Calculated properties

| Formula | Symmetry | System | Functional | Remark | Result | measured |
|---|---|---|---|---|---|---|
| Sc₂SbAsO₆ | R3m, rhombohedral | (101̄0) in-plane biaxial strain of +1.6%, no out-of-plane cell relaxation | PBEsol | - | energy relative to the unstrained cell 4.199 meV/atom; mean in-plane stress, positive in tension 2.815 GPa | - |
| Na₂GeTeO₆ | R3̄, rhombohedral | - | CAM-B3LYP+SOC | - | volume 10.3 Å³ per atom | Na2GeTeO6 (P-31c): volume 11.96 Å³/atom (diffraction) |
| AgHg₂InSe₄ | I4̄2m, tetragonal | - | rev-vdW-DF2 | - | elastic constant C44 16.75 GPa; Poisson's ratio (Hill average) 0.387; longitudinal speed of sound in a polycrystal 3.051 km/s; transverse speed of sound in a polycrystal 1.311 km/s; elastic Debye temperature 142.4 K | - |
| GaAl₄PAs₄ | Imm2, orthorhombic | pressurized to 3 GPa | r2SCAN | - | static dielectric constant 10.3 | - |
| ordered Mg₀.₇₅Cd₀.₂₅O | P3m1, trigonal | - | WC | - | hole mass (harmonic mean over directions) 1.058 m_e | - |
| NaGaS₂ | P3̄m1, trigonal | - | PET-OMat-S (machine-learned potential) | - | lowest optical phonon at the zone centre (negative if imaginary) 106.6 cm⁻¹ | - |
| Y6ZnGeN8 | P-42m | - | r2SCAN+D3(BJ) | - | calculated band gap 0.80 eV | - |
| K₄ZnSb₂ | R3̄m, rhombohedral | ε_biax = +2% in the (101̄0) plane | vdW-DF2 | - | lowest optical phonon at the zone centre (negative if imaginary) 24.81 cm⁻¹ | - |
| IrCuZnGa | I4̄m2, tetragonal | - | r2SCAN | - | formation energy -0.26 eV per atom | - |
| ZnScSe2 | R-3m | on the lattice of MgScSe2 | HSE06 | - | density of states within about 0.2 eV of the Fermi level 0.399 states/eV per atom; mean Fermi velocity 4.088 10⁵ m/s | - |
| Ca₂InGaN₂ | P4mm, tetragonal | pressurized to 9 GPa | AM05 | - | density of states within about 0.2 eV of the Fermi level 0.135 states/eV per atom | - |
| FePd₂Cu | Fmmm, orthorhombic | - | r2SCAN | - | lattice constant a 5.570 Å; lattice constant b 5.571 Å; lattice constant c 6.958 Å; density 10.22 g/cm³; mean distance to the nearest neighbour 2.628 Å; mean distance from Cu to its 12 nearest neighbours 2.680 Å | - |
| HfNb₃S₆ | R3̄, rhombohedral | - | r2SCAN-L | doubtful: it includes the strain energy of another functional's geometry | formation energy -1.29 eV per atom | - |
| SrSiF | R-3m | - | r2SCAN | - | hole mass (harmonic mean over directions) 1.056 m_e | - |
| TiV₂Sb | Ama2, orthorhombic | with the lattice vectors of TiNb₂Sb | HSE06 | - | density of states within about 0.2 eV of the Fermi level 0.780 states/eV per atom | - |
| LaNi₂PC | Cmcm, orthorhombic | - | HSE06 | - | volume 14.0 Å³ per atom | - |